First-principles data

Within r²SCAN+SOC, Sb substituting for Bi in La4GeBiTe2 in P2/m (1 in 4) (remark: doubtful: it includes the strain energy of another functional's geometry) is found to have a substitution energy of -0.60 eV.

Hg_Ga (9-fold site) in Ga4Pt6Sr in P-6m2 (1-in-12 replacement) was studied in vdW-DF-cx (remark: doubtful: it includes the strain energy of another functional's geometry), where its substitution energy equals 1.67 eV.

Within PBEsol, AgInTe2 in Pna21 is found to have a formation energy of -0.21 eV atom⁻¹. When AgInTe2 (I-42d) is measured, the formation enthalpy is -115.1 kJ/mol (powder, 298 K, solid-state EMF at 420-489 K).

TaNb2Mo9 in Immm was studied in PET-OMAD-S (machine-learned potential), where its K0 equals 237 GPa.

The (100) surface of IrPt in P4/nmm (8.2 Å film) was studied in HISS+SOC, where its workfunction equals 5.13 eV.

Ag2Br6CsRb in I-4m2 was studied in BEEF-vdW, where its formation energy equals -1.09 eV atom⁻¹.

GeS4Se6Sn4 in P1 was studied in r²SCAN+D3(BJ), where its cell length a equals 3.717 angstrom, its lattice constant b equals 8.865 angstrom and its lattice parameter c equals 11.60 angstrom.

The (110) surface of Cs2RbFeF6 in Fm-3m (9.7 Å film) was studied in r²SCAN+rVV10, where its electron affinity χ equals 3.58 eV.

Within r2SCAN, V_Sr^0 in B2Ir2Sr in Fddd (periodic cell with 30 atoms) is found to have a density of electronic states g(E) within roughly 0.4 eV on either side of the Fermi level of 0.194 states/eV per atom.

Within r2SCAN, Co_Sc in discandium carbide (Sc2C) in P-3m1 (1-in-18 replacement) is found to have a substitution energy of 1.88 eV.

Within r2SCAN, Au_Zn in Cd3Se3TeZn in Pm (1-in-4 replacement) is found to have a cell length a of 7.138 angstrom, a lattice constant b of 4.300 angstrom, a lattice parameter c of 7.536 angstrom, an average of the 4 shortest interatomic distances from the doping site of 2.649 angstrom and a ΔV_atom/V_atom of 0.575 %.

Within HSEsol, As2CaO8V(100) surface in C2/m (12.0 Å thin film) is found to have a net magnetization of 0.03 μB per atom.